calcium ferrite-type CaAl₂O₄, at 4 GPa; HSE06; calculated smallest direct gap: 6.779 eV; hole mass (harmonic mean over directions): 1.271 m_e
β-cristobalite SiO₂ in I4̄2d, #122, +6.75% shear strain between [100] and [001]; HSE06; calculated smallest direct gap: 7.491 eV; energy relative to the unstrained cell: 6.927 meV/atom; shear stress: 2.503 GPa [observed: unstrained SiO2 (P42/mnm): optical gap = 8.75 eV (single crystal, 290 K, optical absorption threshold)]
monoclinic cesium thallium gallium oxide (Cs₃Tl₂GaO₆) in C2/m, #12, -0.75% biaxial strain in the (010) plane; LDA; calculated smallest direct gap: 1.301 eV
NaNCO in R3m, -1.2% biaxial strain in the (0001) plane; HSE06; calculated smallest direct gap: 6.077 eV
rhombohedral lead bismuth sulfide (PbBi₂S₄) in R3̄m, #166, -1% biaxial strain in the (0001) plane; evGW@r²SCAN; calculated smallest direct gap: 1.323 eV
tetragonal barium lead oxide (BaPbO₂) in P4/mmm, #123, on the lattice of BaCaO2; HSE06; calculated smallest direct gap: 1.030 eV; shear modulus (Hill average): 45.74 GPa; Young's modulus (Hill average): 121.7 GPa; elastic constant C11: 173.8 GPa; elastic constant C12: 113.2 GPa; elastic constant C13: 69.74 GPa
trigonal C6 N6 Na2 Pt1 in P3̄1m, #162; evGW@r²SCAN; calculated smallest direct gap: 10.10 eV
monoclinic C6 F4 S4 in P2₁/c, #14; GW (G0W0 from r²SCAN); calculated smallest direct gap: 2.976 eV
SrHOCl in P63mc, +2.25% biaxial strain in the (11-20) plane; HSE06; calculated smallest direct gap: 6.410 eV; hole mass (harmonic mean over directions): 1.790 m_e; energy relative to the unstrained cell: 3.277 meV/atom; mean in-plane stress, positive in tension: 1.335 GPa
LiIn2GaI4 in P2/m; HSE06; calculated smallest direct gap: 1.315 eV
tetragonal ordered Rb₀.₅K₀.₅Br₀.₅I₀.₅ in P4/mmm, #123; GW (G0W0 from LDA) (remark: doubtful: the result may have an error that comes from the set-up or the analysis); calculated smallest direct gap: 6.247 eV
rhombohedral indium vanadium oxide (In₃VO₇) in R3m, #160, +2% biaxial strain in the (0001) plane; HSE06; calculated smallest direct gap: 4.315 eV; energy relative to the unstrained cell: 3.163 meV/atom; mean in-plane stress, positive in tension: 1.958 GPa
Cu3TaS3Te in R3m, +1% uniaxial strain along [1-100]; B3LYP; calculated smallest direct gap: 3.517 eV
rhombohedral Al4 As4 Se1 Zn1 in R3m, #160; optB86b-vdW; calculated smallest direct gap: 1.462 eV
monoclinic tin platinum sulfide (SnPt₃S₈) in C2/m, #12, +2.4% biaxial strain in the (100) plane; HSE06; calculated smallest direct gap: 1.623 eV
cubic strontium uranium cadmium oxide (Sr₂UCdO₆) in Fm3̄m, #225; SCAN+rVV10; calculated smallest direct gap: 2.125 eV
C5H8NO3PTe in P21/c; r²SCAN+D3(BJ); calculated smallest direct gap: 1.957 eV
rhombohedral As1 H1 Sr1 in R3m, #160, +1.5% biaxial strain in the (0001) plane; r2SCAN; calculated smallest direct gap: 2.083 eV
triclinic C₁₀H₆F₆N₂O₂ in P1̄, #2, at 2 GPa; HSE06+D3(BJ); calculated smallest direct gap: 4.203 eV; hole mass (harmonic mean over directions): 3.722 m_e
tetragonal calcium hafnium oxide (Ca₂HfO₄) in I4/mmm, #139, at 15 GPa; HSE06; calculated smallest direct gap: 5.465 eV; shear modulus (Hill average): 94.16 GPa; Young's modulus (Hill average): 244.8 GPa; elastic constant C11: 428.9 GPa; elastic constant C12: 75.67 GPa; elastic constant C13: 115.1 GPa
trigonal Hf1 S4 Se2 Sn2 in P3̄m1, #164; r2SCAN; calculated smallest direct gap: 1.584 eV
monoclinic As1 Na6 P1 S8 in Pm, #6, +1% uniaxial strain along [001]; PBE0; calculated smallest direct gap: 4.161 eV
trigonal titanium ruthenium carbide (Ti₃Ru₃C₄) in P3m1, #156; HSE06; calculated smallest direct gap: 0.643 eV
rhombohedral C1 O2 in R3̄m, #166, at 1 GPa; HSE06+D3; calculated smallest direct gap: 9.331 eV; median energy of the optical transitions: 11.68 eV
K2LiAg3V2O8 in P-4; GW (G0W0 from r²SCAN); calculated smallest direct gap: 3.452 eV
hexagonal La₂O₂S in P3̄m1, #164, +4.5% biaxial strain in the (0001) plane; B3PW91; calculated smallest direct gap: 5.151 eV
monoclinic barium indium gallium oxide (Ba₂InGaO₅) in Cm, #8; HSE06; calculated smallest direct gap: 3.742 eV
orthorhombic ordered Ba₀.₅Sr₀.₅ZrO₃ in Imm2, #44, +1% uniaxial strain along [100]; PBE0@PBE; calculated smallest direct gap: 6.102 eV
trigonal ordered Cd₀.₅Mg₀.₅Se in P3m1, #156, +1.2% shear strain between [11-20] and [1-100]; r2SCAN; calculated smallest direct gap: 1.774 eV
orthorhombic indium aluminum arsenide (InAl₂As₃) in Imm2, #44, +2% uniaxial strain along [001]; HSE06@PBE; calculated smallest direct gap: 1.710 eV
Al2O6BrCl in R3m, on the lattice of Tl2O6BrCl; HSE06; calculated smallest direct gap: 3.209 eV
tetragonal rubidium scandium hafnium oxide (RbScHf₂O₆) in P4/mmm, #123; PBEsol; calculated smallest direct gap: 1.761 eV